Computed values

compound, symmetry, system, theory, remark, calculated energy band gap [eV], measured
SrGaP (strontium gallium phosphide), Pnma, -, HSE06, -, 0.00, -
full-Heusler HfNi2Sn, Fm-3m, "(110) surface, 4.4 Å film", HSE06, -, 0.00, "bulk HfNi2Sn (Heusler, Fm-3m): band gap = 0 eV (a metal, no gap)"
Sr₂P (strontium phosphide), R3̄m, -, r²SCAN, -, 0.00, -
In4GaAs5, I-4, "(100) surface, 4.7 Å film", WC, -, 0.00, "In0.8Ga0.2As (alloy, zinc blende, F-43m): band gap = 0.52 eV (film, 300 K, photoluminescence)"
Ca2Cd2P3, C2/m, -, PBEsol+D3(BJ), -, 0.50, -
Sc-Pd-Sn compound ScPd₆Sn₂, P6̄2m, -, HSE06, -, 0.00, -
Cr-Mn compound CrMn₅, Amm2, -, r²SCAN, -, 0.00, -
Ni4ZnO5, C2/m, -, PBEsol, not the ground state, 0.00, -
BaMgGa3, I-4m2, "(100) surface, 13.5 Å film", HSE06, -, 0.00, -
ScGeTe, -, "(100) slab, approximately 10 Å thick, indexed in the ordered unit cell, with S on the outermost Te sites", HSE06, -, 0.00, -
Sc-Ru-Rh compound Sc₅Ru₄Rh, P4/mmm, "(110) slab, 4.5 Å thick", PBEsol, -, 0.00, -
Sr-Ca-Al compound SrCa₂Al, P4/mmm, -, HSE06, -, 0.00, -